Calculated properties

* monoclinic AlB2N3 (Pm), Sb substitutional on N (site 4 of 6), 1 in every 36 substituted: r2SCAN meta-GGA unit-cell edge length a 4.983 Å, b-axis length 2.751 Å, lattice parameter c 6.722 Å, avg. dopant–NN distance (4 neighbors) 2.148 Å, relative change in volume per atom 4.690 %
* trigonal V4Au2CN (P-3m1), Si substitutional on C, 1 in every 4 substituted: r²SCAN+rVV10 electronic density of states near the Fermi level (within about 0.4 eV) 0.714 states/eV per atom
* rhombohedral Ca2Pt3Cu (R-3m), neutral Pt-on-Cu antisite, 24-atom supercell: r²SCAN+SOC electronic density of states near the Fermi level (within about 0.4 eV) 0.515 states/eV per atom
* trigonal RuCd2C6N6 (P-31m), Se substitutional on N, 1 in every 18 substituted: GW (G₀W₀@r²SCAN) calculated occupied-unoccupied gap 1.934 eV
* trigonal Na3MoCl6 (sodium hexachloromolybdate(III)) (P-31c), neutral missing Na atom (site 1 of 2), 40-atom supercell: r2SCAN meta-GGA mean outward relaxation of the nearest neighbours around the defect -0.002 Å, largest host-atom relaxation distance 0.093 Å
* CdI2-type VBr2 (P-3m1), sheet, 2 layers: MS0 (remark: not the ground state) valence band maximum below the vacuum level 5.30 eV
* L21 ScCu2Al: r2SCAN meta-GGA unit-cell edge length a 6.165 Å, D_calc 5.641 g/cm³, mean nearest-neighbor separation 2.670 Å, shortest interatomic distance d_min 2.670 Å; vs experimental value: a = 6.199 Å
* hexagonal MgCu6Al (P-6m2), neutral missing Cu atom (site 1 of 2), 24-atom supercell: r2SCAN meta-GGA mean outward relaxation of the nearest neighbours around the defect -0.010 Å, largest host-atom relaxation distance 0.181 Å
* TiMoSe4, As substitutional on Se (next to 1 Mo and 2 Ti) in a sheet, dopant: As, 6.25%: DFT-LDA electron work function 5.72 eV
* cubic Cr3Sn (Pm-3n): MACE-MPA-0 (machine-learned potential) cell volume per atom 13.8 A^3/atom
* Sc4SbTe3 (I4/mmm): r2SCAN meta-GGA unit-cell edge length a 5.880 Å, lattice parameter c 11.81 Å, D_calc 5.568 g/cm³, mean nearest-neighbor separation 2.904 Å, shortest interatomic distance d_min 2.843 Å
* rhombohedral Zr3C (R-3m), (11-20)-oriented surface, 9.7 Å thick layer: GAM electronic density of states near the Fermi level (within about 0.2 eV) 1.215 states/eV per atom
* trigonal Ta2Nb (P-3m1), (10-10)-oriented surface, 16.1 Å thick layer: v2-sregTM spectral absorptance of the suspended film at a wavelength of 589 nm 24.04 %, spectral absorptance of the suspended film at a wavelength of 193 nm 22.74 %
* cubic CaLaCuGa (F-43m), (1 1 0)-oriented surface, 7.7 Å thick layer: DFT-LDA (remark: doubtful: it includes the strain energy of another functional's geometry) surface energy σ 0.92 J m-2
* Ta6Mo, (10-11) surface slab, approx. thickness: 8 Å, orientation: {653} (parent cubic basis), substitution: Hf for outermost Ta: r2SCAN meta-GGA calculated bandgap energy 0.00 eV
* monoclinic Ag4Au4Ga2Sb (C2/m): HSE06 hybrid DFT (remark: doubtful: the k-mesh, or the interpolation on it, may be too coarse) electronic density of states near the Fermi level (within about 0.4 eV) 0.244 states/eV per atom